Ca3AlN3 [P4/mmm] / GGA-PBEsol (remark: without LO-TO splitting) / maximum zone-center phonon frequency (no LO-TO splitting) 950 cm^-1
Rb2CaCl2I2 [I4/mmm] / LDA / V/N 35 Å^3/atom
InGa3AsSb3 [R3m], -4.5% (0001) biaxial strain / LDA / V/N 26 Å^3/atom
GaAl3PAs3 [Cm], -1.5% (010) biaxial strain / r²SCAN / V/N 22 Å^3/atom
BaLuO6I [P312] / r²SCAN / V/N 17 Å^3/atom
Pt2Cu3 [R-3m] / optB88-vdW / mean density of states in a window of roughly ±0.2 eV centred on EF 0.363 states/eV per atom
Zn2Hg3STe4 [Cm] / r2SCAN+D3(BJ)-ATM / V/N 30 Å^3/atom
Ta3WN4 [P-6m2] / HSE / elastic constant C33 869.3 GPa / elastic constant C44 215.5 GPa / maximum phonon frequency at Γ (simulation cell) 630.8 cm^-1 / polycrystalline Poisson's ratio ν (Hill average) 0.243 / polycrystalline longitudinal elastic wave velocity vl 6.735 km s⁻¹ / aggregate shear-wave velocity VS 3.922 km s⁻¹
Hf2Mn3Ir [R-3m], -3% (11-20) biaxial strain / GGA-PBEsol (remark: not the ground state; doubtful) / lowest Γ-point phonon frequency excluding acoustic modes (imaginary reported as negative) 100.1 cm^-1
Au3Ag2 [I4/mmm] / PET-OMAD-S (machine-learned potential) / formation energy per atom 0.0 eV per atom
MgZr3 [I4/mmm] / r²SCAN / V/N 23 Å^3/atom
Cu3Sc3SiSe8 [P-4] / WC / calculated energy band gap 1.1 eV
WSi [P4/nmm], uniaxially strained by +1% along [100] / HSE / lowest Γ-point phonon frequency excluding acoustic modes (imaginary reported as negative) 174.5 cm^-1
MgCd3S3Se [Pm] / r2SCAN+D3(BJ)-ATM (remark: doubtful: it includes the strain energy of another functional's geometry) / formation energy per atom -1.0 eV per atom
Pb3Sn3S2Se4 [P-3m1] / r²SCAN / a 4.262 Å / unit-cell edge length c 20.92 Å / crystallographic density Dx 6.851 g cm⁻³ / mean nearest-neighbor separation 3.000 Å / shortest center-to-vertex distance in the Pb coordination polyhedron 2.990 Å / largest Pb–ligand distance in the first coordination shell 3.082 Å
MnCo5Ni2 [I4/mmm] / MACE-MPA-0 (machine-learned potential) / G_Hill 101.4 GPa / E_Hill 257.6 GPa / elastic constant C11 356.4 GPa / elastic constant C12 76.55 GPa / elastic constant C13 140.8 GPa / elastic constant C33 252.7 GPa
K3Li2I5 [Imm2] / GGA-PBEsol / V/N 38 Å^3/atom
Ca3ZnAl3Sn2 [P-62m] / r2SCAN+D3(BJ) (remark: doubtful: it includes the strain energy of another functional's geometry) / formation energy per atom -0.5 eV per atom
LaTiIr2Ga [I-4m2] / r²SCAN / ab-plane electron-phonon resistivity at 300 K 47.52 μΩ·cm / c-axis resistivity due to electron-phonon scattering at 300 K 112.8 μΩ·cm / dimensionless electron–phonon coupling λel-ph 0.623 / electron mean free path at 300 K 2.704 nm
Zn3CdSTe3 [Cm] / GGA-PBEsol (remark: doubtful) / static dielectric constant ε0 12
Ta2P2TeSe [C2] / r²SCAN / crystallographic density Dx 9.297 g cm⁻³ / mean nearest-neighbor separation 2.646 Å / average distance between Se and its 4 nearest neighbours 2.829 Å / average distance between Te and its 4 nearest neighbours 2.841 Å
Sn3Se2Te [P21/m] / TPSS / calculated energy band gap 0.0 eV
YSc2GaN4 [Pmm2], constrained to the YIn2GaN4 lattice / HSE / mean nearest-neighbor separation 2.082 Å / average distance from the Sc site to its 4 nearest neighbors 2.126 Å
RbCdAsF6 [P312] / GGA-PBEsol / V/N 19 Å^3/atom
Ta5Ni [C2/m] / PET-OMat-S (machine-learned potential) / V/N 17 Å^3/atom
AuSnSb2 [Cmmm], at 0.5 gigapascals / GGA-PBEsol / ⟨vF⟩ 9.416 10⁵ m/s
BeMgZn2Te4 [P-42m] / r2SCAN+D3(BJ)-ATM / ε∞ (isotropic average) 6.834 / n∞ (orientational average) 2.614 / signed birefringence (nε − nω) 0.000
Cd4SnTe5 [R3m] / HSE (remark: without LO-TO splitting) / maximum zone-center phonon frequency (no LO-TO splitting) 155 cm^-1
In4GaP5 [Imm2] / GGA-PBEsol (remark: doubtful) / ε∞ (isotropic average) 11.40 / average lattice thermal conductivity at 300 K 32.27 W/(m K) / average lattice thermal conductivity of the isotopically pure crystal at 300 K 32.67 W/(m K) / n∞ (orientational average) 3.377
YAlSi [Cmcm] / r²SCAN / V/N 22 Å^3/atom [experiment: volume 19.57 Å³/atom (diffraction)]
CZTS [I-42m] / AM05 (remark: doubtful: the gap is so narrow that the bands may be crossed or inverted) / calculated energy band gap 0.1 eV
Mo2CuAl [I4/mmm] / GGA-PBEsol / calculated energy band gap 0.0 eV